Calculated properties

rhombohedral Br6 In2 Rb1 Y1 (R3) ((10-10)-plane biaxial strain: -1.6%) was studied in HSE, where its calculated band gap equals 4.1 eV.

monoclinic Nb1 Pt1 Ta1 Te6 (Cm) was studied in rev-vdW-DF2, where its calculated band gap equals 0.0 eV.

trigonal Ga3 Ge2 O14 Sr3 Ta1 (P321) ((0001)-plane biaxial strain: +2%) was studied in DD-r²SCANH, where its calculated band gap equals 6.8 eV.

orthorhombic Ca1 O8 Sr1 Ti4 (Amm2) was studied in HSE (remark: doubtful), where its calculated band gap equals 0.7 eV.

Within revPBE0, trigonal Cd2 S3 Zn1 (P3m1) is found to have a calculated band gap of 3.1 eV.

tetragonal Au2 Ba1 Mg2 (I4/mmm) (uniaxially strained by +0.75% along [001]) was studied in HSE, where its calculated band gap equals 0.0 eV.

alpha-PbO (P4/nmm) was studied in r²SCAN+rVV10, where its calculated band gap equals 1.5 eV. When it is measured, the band gap is 1.9 eV (litharge (α, tetragonal)).

Within GGA-PBEsol, monoclinic Cr1 Ga6 Zn6 (C2/m) is found to have a calculated band gap of 0.0 eV.

Within HSE12s, tetragonal In1 Rh1 Ta4 (I422) is found to have a calculated band gap of 0.0 eV.

triclinic S3 V1 (P-1) (+4.5% [100]/[010] shear strain) was studied in HSE06+D3(BJ) (remark: doubtful), where its calculated band gap equals 1.3 eV.

Within HSE, hexagonal Hf2 N2 Se1 (P63/mmc) ((0001)-plane biaxial strain: +1.6%) is found to have a calculated band gap of 1.5 eV.

Within PBE0, tetragonal Hf1 O7 Sr3 Ti1 (I4mm) ((110)-plane biaxial strain: +2.25%) is found to have a calculated band gap of 4.0 eV.

Within vdW-DF2, trigonal Hf1 Pt2 S2 Se4 (P3m1) (P = 1.5 GPa) is found to have a calculated band gap of 0.2 eV.

Within r²SCAN, cubic Cs1 Li3 O12 Ta4 (Im-3) is found to have a calculated band gap of 2.9 eV.

Within PBEsol+DMFT, orthorhombic Co5 Ge1 (Cmmm) is found to have a calculated band gap of 0.0 eV.

trigonal Bi2 O3 (P31c) was studied in GGA-PBEsol, where its calculated band gap equals 1.4 eV. Measurements on Bi2 O3 (α) find a band gap of 2.85 eV (indirect).

Within HSE06+D3, monoclinic Al1 Cl6 Lu1 (C2) is found to have a calculated band gap of 6.2 eV.

Within GGA-PBEsol, monoclinic Cd1 Pb2 S6 Sn3 (C2/m) (uniaxially strained by -2% along [100]) (remark: doubtful: the gap is so narrow that the bands may be crossed or inverted) is found to have a calculated band gap of 0.1 eV.

orthorhombic F3 Fe1 Na1 (Cmcm) was studied in WC, where its calculated band gap equals 0.0 eV.

tetragonal As1 Fr1 Mn1 (P4/nmm) was studied in HSE, where its calculated band gap equals 0.4 eV.

fcc Kr (Fm-3m) was studied in sX-LDA, where its calculated band gap equals 8.1 eV. In experiments on it, the band gap is 11.6 eV (exciton series limit in absorption and reflection).

Within HSE06+D3, hexagonal F3 P1 (P63mc) (P = 4 GPa) is found to have a calculated band gap of 7.5 eV.

monoclinic Hg1 Se1 Sn1 (P21/m) (cell parameters taken from HgGeSe) was studied in WC, where its calculated band gap equals 0.0 eV.

Within MS2, Ba2AlSbO6 (Fm-3m) (on the lattice of Sr2AlSbO6) is found to have a calculated band gap of 2.7 eV.